- cubic V₃Si: DFT-r2SCAN density of states within about 0.2 eV of the Fermi level 1.421 states/eV per atom
- SnGeSi [Imm2], +1.6% biaxial strain in the (100) plane: DFT-PBEsol density of states within about 0.2 eV of the Fermi level 0.125 states/eV per atom, energy relative to the unstrained cell 4.644 meV/atom, mean in-plane stress, positive in tension 1.885 GPa
- CaAl2Si2 [P-3m1]: DFT-PBEsol density of states within about 0.2 eV of the Fermi level 0.144 states/eV per atom
- antiperovskite RhFe₃N, +1% biaxial strain in the (001) plane, other dimensions held: DFT-r2SCAN density of states within about 0.2 eV of the Fermi level 0.666 states/eV per atom, spin polarisation near the Fermi level -79.55 %, largest spin moment on one atom 2.950 μB
- NiSi [Pmmn], +1.2% biaxial strain in the (100) plane: SCAN density of states within about 0.2 eV of the Fermi level 0.254 states/eV per atom, mean Fermi velocity 6.066 10⁵ m/s
- Ba2TiTaO6 [P4/mmm], -3% biaxial strain in the (001) plane, other dimensions held: PBE+rVV10L density of states within about 0.2 eV of the Fermi level 0.209 states/eV per atom, energy relative to the unstrained cell 36.92 meV/atom, mean in-plane stress, positive in tension -15.48 GPa
- face-centered cubic Co: DFT-PBEsol density of states within about 0.2 eV of the Fermi level 1.141 states/eV per atom, mean Fermi velocity 3.757 10⁵ m/s, spin polarisation near the Fermi level -73.02 %, shear modulus (Hill average) 116.4 GPa, Young's modulus (Hill average) 301.0 GPa, elastic constant C11 332.9 GPa [experimental value: Young's modulus 199.7 GPa (β (fcc), 298 K), C11 225 GPa (298 K); Co (P63/mmc): shear modulus 77 GPa (polycrystal, 298 K)]
- inverse Heusler NiMn₂Si [F4̄3m]: DFT-r2SCAN (remark: not the ground state) density of states within about 0.2 eV of the Fermi level 1.510 states/eV per atom, mean Fermi velocity 1.872 10⁵ m/s, spin polarisation near the Fermi level -71.19 %, largest spin moment on one atom 3.500 μB
- SrZn2Ge2 [I4/mmm], +2% biaxial strain in the (001) plane, other dimensions held: DFT-r2SCAN density of states within about 0.2 eV of the Fermi level 0.179 states/eV per atom, energy relative to the unstrained cell 6.879 meV/atom, mean in-plane stress, positive in tension 2.670 GPa
- NbTaP₂ [Pmm2]: MS2 density of states within about 0.2 eV of the Fermi level 0.165 states/eV per atom
- Th₃Ge₂ [P4/mbm], -2.25% biaxial strain in the (001) plane: r²SCAN+SOC density of states within about 0.2 eV of the Fermi level 0.818 states/eV per atom
- RhCoS₂Br₂, atomically thin sheet: DFT (LDA) density of states within about 0.2 eV of the Fermi level 0.246 states/eV per atom
- V2GeO2, sheet: optB88-vdW density of states within about 0.2 eV of the Fermi level 0.649 states/eV per atom, spin polarisation near the Fermi level 42.45 %, largest spin moment on one atom 1.540 μB
- Al₂TaTi [Pmmm], at 3 GPa: WC density of states within about 0.2 eV of the Fermi level 0.636 states/eV per atom
- Ga₄Sb₃N [P4̄3m]: DFT (LDA) density of states within about 0.2 eV of the Fermi level 0.441 states/eV per atom
- FeAs [P6₃/mmc]: DFT-PBE (remark: not the ground state) density of states within about 0.2 eV of the Fermi level 0.950 states/eV per atom, mean Fermi velocity 3.062 10⁵ m/s, spin polarisation near the Fermi level -36.28 %, largest spin moment on one atom 1.107 μB [experimental value: FeAs (MnP type): ordered moment 0.5 μB (for Fe, helical magnetic structure)]